Calculated properties

## LiClO4 (I-4)
r²SCAN results
V/N: 15.2 Å^3/atom
measured: LiClO4 (Pnma): volume 12.05 Å³/atom (diffraction)

## Ni3GeP2 (Cc, No. 9)
r²SCAN results
average energy of the filled Ni d states: -2.83 eV

## GaTaO4 (Pc, No. 7)
r²SCAN+rVV10 results
magnetization M: 0.00 μB/atom

## Co2Cu (P-3m1, No. 164)
r²SCAN results
crystallographic density Dx: 9.13 g cm⁻³
E_compound − E_competing phases: 51 meV atom⁻¹
cohesive energy per atom: 4.40 eV per atom
density of states at the Fermi energy: 0.60 per eV per atom

## MnCO3·2H2O (C2/c, No. 15), double counting: following, kelvin: 600
PBEsol+DMFT at 600 K results
magnetic-ion contribution to the states at the poorer edge of the DMFT gap (0 if there is no gap or a wide band sets it): 7 %
mean long-time local moment on manganese in dynamical mean-field theory: 4.9 μB

## Ti4B6N (R-3m), no spin
GGA-PBE results
ΔEf: -1.15 eV per atom

## K2OsO4 (P-62m, No. 189)
r²SCAN results
ΔEf: -1.54 eV per atom

## CrCoB (Fmmm, No. 69)
GGA-PBE results
V/N: 9.0 Å^3/atom

## double perovskite BaLaMn2O6
r²SCAN results
largest atomic magnetic moment: 2.99 μB
spontaneous magnetization: 0.69 T
magnitude of the spin polarisation of the Fermi-level density of states: 100 %
ferromagnetic stabilization energy relative to the lowest competing magnetic order: 6 meV per magnetic atom
measured: saturation moment per atom 0.6 μB (A-site ordered perovskite, tetragonal, in 5 T field, magnetization)

## Ta4C2N (P63/mmc, No. 194)
r²SCAN results
calculated band gap Eg: 0.00 eV

## BaNd2FeO5 (I4/mcm, No. 140)
r²SCAN+U results
remark: the crystal is unstable
O2 release energy: 6.22 eV per molecule

## ordered Ga0.8Al0.2N (I-4, No. 82)
r²SCANh results
ΔEf: -0.86 eV per atom